| compound | symmetry | system | functional | remark | result | measured |
|---|---|---|---|---|---|---|
| CdZnPbHgS₄ | Cm | - | r2SCAN | - | calculated band gap 1.53 eV | - |
| C₇F₅N | Pc | - | rVV10 | doubtful | electron effective mass 5.16 electron masses | - |
| CuSbS | Pmn2₁ | - | MACE-MPA-0 (machine-learned potential) | - | bulk modulus 69 GPa | - |
| Ba2BiInS5 | Cmc21 | - | HSE06 | - | volume 27.5 Å³ per atom | volume = 27.36 Å³/atom (293 K, diffraction) |
| In₄RhLa₂Si₂ | I4/mmm | - | rMS-RPBEl | doubtful: it includes the strain energy of another functional's geometry | formation energy -0.50 eV per atom | - |
| FeCuBa₂O₃S | P4/nmm | ε_biax = -1.2% in the (100) plane | PBEsol+DMFT | - | largest lasting moment of a d shell in the paramagnet 4.672 μB; largest instantaneous moment of a d shell 4.703 μB | - |
| HgPb₂S₂Cl₂ | C2/m | - | r2SCAN+rVV10 | - | elastic Debye temperature 144.6 K | - |
| CdMg₃KP₃ | Pmm2 | - | r2SCAN | - | volume 23.9 Å³ per atom | - |
| Cu₉MnNb₂ | P4/mmm | fixed Nb₂MnPt₉ cell | r2SCAN | - | density of states within about 0.4 eV of the Fermi level 0.805 states/eV per atom; spin polarisation near the Fermi level -12.09 %; largest spin moment on one atom 4.264 μB | - |
| Bi₃Ca₇O₂ | I4/mmm | - | MACE-MPA-0 (machine-learned potential) | - | shear modulus (Hill average) 28.50 GPa; Young's modulus (Hill average) 68.94 GPa; elastic constant C11 79.30 GPa; elastic constant C12 25.15 GPa; elastic constant C13 22.44 GPa; elastic constant C33 60.70 GPa | - |
| NiAgCu₄Co₂ | Pmm2 | - | PBEsol | - | density 9.555 g/cm³; mean distance to the nearest neighbour 2.468 Å; lattice constant a 2.547 Å; lattice constant b 3.527 Å; lattice constant c 10.42 Å; mean distance from the Ni site to its 12 nearest neighbours 2.492 Å | - |
| CdCu3O4 | Pm-3n | - | PBEsol | - | volume 10.6 Å³ per atom | - |
| Al₃ScS₄F₄ | P3m1 | - | rVV10 | doubtful | hole mass (harmonic mean over directions) 2.758 m_e | - |
| ZnCdMgSe₃ | P6₃mc | - | MACE-MPA-0 (machine-learned potential) | - | bulk modulus 46 GPa | - |
| AgAuS2 | C2/m | +2.25% biaxial strain in the (010) plane | LDA | - | density of states within about 0.2 eV of the Fermi level 0.114 states/eV per atom | - |
| CdSnSeTe | R3m | - | rVV10 | - | volume 28.7 Å³ per atom | - |